{"compound": "Ga2AlN3", "space_group": "C2221", "system": "(110) facet, 12.7 Å thick", "method": "HSE06", "theoretical smallest direct gap [eV]": 0.918, "lab value": "Ga2AlN3 (alloy, P63mc): band gap 4.09 eV (film, photoluminescence peak)"}
{"compound": "NbCoTe2", "space_group": "P3m1", "method": "TM", "theoretical smallest direct gap [eV]": 0.771}
{"compound": "R-niobium(V) oxide", "system": "(010) facet, 9.6 Å thick", "method": "HSE06", "theoretical smallest direct gap [eV]": 3.750, "lab value": "bulk Nb2O5 (orthorhombic, Pbam): band gap 3.5 eV"}
{"compound": "Sn2PtSe6", "space_group": "R-3", "system": "sheet, 2 layers", "method": "LDA (VWN)", "theoretical smallest direct gap [eV]": 1.210}
{"compound": "CaAl2Te4", "space_group": "I422", "method": "sX-LDA", "theoretical smallest direct gap [eV]": 1.730}
{"compound": "GaAl2As3", "space_group": "P63mc", "system": "(10-10) facet, 3.5 Å thick", "method": "GW (G₀W₀@r²SCAN)", "theoretical smallest direct gap [eV]": 3.880}
{"compound": "In3AlN3P", "space_group": "P3m1", "system": "(11-20) facet, 3.5 Å thick", "method": "HSE12", "theoretical smallest direct gap [eV]": 2.819}
{"compound": "HgBr2", "space_group": "P-3m1", "system": "sheet, 3 layers", "method": "mBEEF", "theoretical smallest direct gap [eV]": 2.279, "lab value": "bulk HgBr2 (Cmc21): band gap 3.5 eV (end member of Hg(Br,I)2 series)"}
{"compound": "Sn5S6Se4", "space_group": "C2/m", "method": "HISS", "theoretical smallest direct gap [eV]": 2.040, "lab value": "SnS1.2Se0.8 (alloy, P-3m1): band gap 1.71 eV (300 K, piezoreflectance)"}
{"compound": "Pb2CGe", "space_group": "R3m", "system": "(11-20) facet, 4.0 Å thick", "method": "PBEsol", "theoretical smallest direct gap [eV]": 0.493}
{"compound": "InGa4As4Sb", "space_group": "Cm", "system": "(010) facet, 8.2 Å thick", "method": "HSE06", "theoretical smallest direct gap [eV]": 1.721}
{"compound": "BeZn3S2Se2", "space_group": "R3m", "method": "SG4", "theoretical smallest direct gap [eV]": 1.657}
{"compound": "In4NP2As", "space_group": "Cm", "system": "(010) facet, 10.1 Å thick", "method": "HSE06", "theoretical smallest direct gap [eV]": 1.156}
{"compound": "Al5P3As2", "space_group": "C2", "system": "(100) facet, 8.8 Å thick", "method": "PBEsol", "theoretical smallest direct gap [eV]": 0.650}
{"compound": "Na4GaI5", "space_group": "C2/m", "system": "(100) facet, 13.1 Å thick", "method": "HSE06", "theoretical smallest direct gap [eV]": 3.672}
{"compound": "FrPbCO3F", "space_group": "P-6m2", "system": "(11-20) facet, 8.1 Å thick", "method": "HSE06", "remark": "doubtful: the cells may differ in a second way, such as a distortion that only some of them made, so their differences needn't come from the stated change", "theoretical smallest direct gap [eV]": 4.675}
{"compound": "AgS2", "space_group": "Fmmm", "system": "isolated sheet, 1-layer-thick film", "method": "HSE06+D3(BJ)", "theoretical smallest direct gap [eV]": 1.472}
{"compound": "Tl2ZrBr6", "space_group": "R-3", "method": "rVV10", "theoretical smallest direct gap [eV]": 2.462}
{"compound": "strontium carbonate", "space_group": "Ama2", "system": "(110) facet, 10.7 Å thick", "method": "HSE06", "theoretical smallest direct gap [eV]": 5.732}
{"compound": "Sr2ScSbO6", "system": "slab cut parallel to the (010) plane, t ≈ 11 Å, outermost O atoms replaced with S", "method": "PBEsol", "theoretical smallest direct gap [eV]": 1.139}
{"compound": "Ba2Se3", "space_group": "I41md", "system": "(110) facet, 8.6 Å thick", "method": "HISS+SOC", "theoretical smallest direct gap [eV]": 2.812}
{"compound": "RhSbO4", "space_group": "P21/c", "system": "(010) facet, 4.6 Å thick", "method": "HSE06", "theoretical smallest direct gap [eV]": 2.613}
{"compound": "SrH4N2", "space_group": "I41/amd", "method": "HSE06", "theoretical smallest direct gap [eV]": 3.891}
{"compound": "Zr2N2O", "space_group": "C2/m", "system": "(001) surface, 12.2 Å film", "method": "HSE06", "theoretical smallest direct gap [eV]": 3.290}
{"compound": "lisiguangite (CuPtBiS3)", "system": "(001) facet, 6.2 Å thick", "method": "vdW-DF2", "theoretical smallest direct gap [eV]": 0.926}
{"compound": "Mg2Cd3Se2Te3", "space_group": "Imm2", "system": "(010) surface, 8.9 Å film", "method": "HSE06", "theoretical smallest direct gap [eV]": 2.370}
{"compound": "NaCuZrTe3", "space_group": "Pnma", "system": "(001) facet, 16.3 Å thick", "method": "HISS", "theoretical smallest direct gap [eV]": 1.092}
{"compound": "KAuCdS2", "space_group": "P2/c", "system": "(010) facet, 21.4 Å thick", "method": "HSE06", "theoretical smallest direct gap [eV]": 3.174}
{"compound": "B8 barium oxide", "system": "(10-10) facet, 16.2 Å thick", "method": "HISS", "theoretical smallest direct gap [eV]": 2.186, "lab value": "bulk BaO (NaCl type, Fm-3m): smallest direct gap 3.98 eV (single crystal, 2 K, direct gap at X point)"}
{"compound": "RbMgAgTe2", "system": "slab cut parallel to the (100) plane, t ≈ 9 Å, outermost Te atoms replaced with Se", "method": "N12-SX", "theoretical smallest direct gap [eV]": 2.023}
{"compound": "Cs2RbScF6", "space_group": "Fm-3m", "system": "(110) facet, 6.6 Å thick", "method": "PBEsol", "theoretical smallest direct gap [eV]": 5.529}
{"compound": "Ba2Zr3O8", "space_group": "C2/m", "system": "(110) facet, 11.5 Å thick", "method": "HSEsol", "theoretical smallest direct gap [eV]": 5.285}